{"formula": "CdGeMgO6Sn", "sg": "R3", "case": "under biaxial strain of +3% in the (0001) plane", "xc": "GLLB-SC", "hole conductivity effective mass (directional harmonic mean) [m_0]": 2.140}
{"formula": "Pt3CoGe2Si2", "sg": "Pm", "xc": "GGA-PBEsol", "ρ [g/cm3]": 12.03, "mean distance to the closest neighbouring atom [Å]": 2.394, "a-axis length [Å]": 5.505, "b lattice parameter [Å]": 3.548, "lattice constant c [Å]": 5.975, "conventional-cell β [°]": 90.63}
{"formula": "HfTiO4", "sg": "Pc", "xc": "GGA-PBE", "softest optical mode frequency at q = 0 (negative if unstable) [cm-1]": 122.2, "mean electronic dielectric constant ε_∞": 5.851, "directionally averaged long-wavelength refractive index": 2.419, "expt.": "HfTiO4 (orthorhombic, Pbcn): refractive index = 2.08 (film, at 550 nm, as deposited, XPS Hf:Ti 0.48:0.52)"}
{"formula": "ZrSi2O6", "sg": "C2", "case": "+1% uniaxial strain along [100]", "xc": "PET-OMAD-S (machine-learned potential)", "E_strained − E_unstrained [meV/atom]": 0.264, "applied uniaxial stress (σ > 0 for tension) [GPa]": 0.563}
{"formula": "orthorhombic LaLuO3", "case": "+1.6% biaxial (010) strain at constant perpendicular cell length", "xc": "GGA-PBEsol", "mean distance to the closest neighbouring atom [Å]": 2.252, "shortest La–X distance (X in the first shell) [Å]": 2.372, "distance from La to its farthest first-shell neighbor [Å]": 3.028}
{"formula": "Co4NbTi", "sg": "F-43m", "case": "under biaxial strain of +3.6% in the (111) plane", "xc": "DFT-LDA", "net spin moment [Bohr magnetons per atom]": 0.00}
{"formula": "Ga3InP4", "sg": "P3m1", "xc": "SCAN", "remark": "doubtful: it includes the strain energy of another functional's geometry", "enthalpy of formation [eV atom⁻¹]": -0.39}
{"formula": "InN4Sc3", "sg": "Pmm2", "case": "+3% biaxial (001) strain at constant perpendicular cell length", "xc": "r2SCAN meta-GGA", "E_strained − E_unstrained [meV/atom]": 26.60, "half-trace of the in-plane stress tensor (compression negative) [GPa]": 9.688}
{"formula": "Ga3AlO6", "sg": "R3", "case": "+3% biaxial strain in the (0001) plane", "xc": "PBE0@PBE", "calculated band gap [eV]": 4.73, "expt.": "Al0.5Ga1.5O3 (alloy, monoclinic beta, C2/m): band gap = 5.15 eV (film, XPS energy loss onset)"}
{"formula": "MnSe", "sg": "P6_3/mmc", "case": "+1% [0001] uniaxial strain, lateral dimensions fixed", "xc": "DFT-LDA", "maximum site-projected spin moment [μ_B]": 3.704}
{"formula": "Cs2PbSe3", "sg": "C2/m", "xc": "MACE-MPA-0+D3(BJ) (machine-learned potential)", "enthalpy of formation [eV atom⁻¹]": -0.80}
{"formula": "Fe2ZrO4", "sg": "Fd-3m", "xc": "PET-OMat-S (machine-learned potential)", "bulk modulus B [GPa]": 142}
{"formula": "In", "sg": "Im-3m", "xc": "r2SCAN meta-GGA", "density of states within about 0.2 eV of the Fermi energy [states/eV per atom]": 0.454, "Fermi velocity averaged over the Fermi surface [10⁵ m/s]": 15.54}
{"formula": "WSSe", "sg": "P-6m2", "case": "-1% biaxial strain in the (0001) plane", "xc": "PBE+D3(BJ)", "cell volume per atom [Å^3/atom]": 18.2}
{"formula": "Cr2In", "sg": "I4/mmm", "case": "shear strain of +3.6% between the [100] and [001] directions", "xc": "r2SCAN meta-GGA", "mean distance to the closest neighbouring atom [Å]": 2.485, "shortest Cr–X distance (X in the first shell) [Å]": 2.333, "distance from Cr to its farthest first-shell neighbor [Å]": 2.423}
{"formula": "PbCaO2", "sg": "P-6m2", "xc": "HSE06@PBE", "calculated direct gap E_g,dir [eV]": 2.878}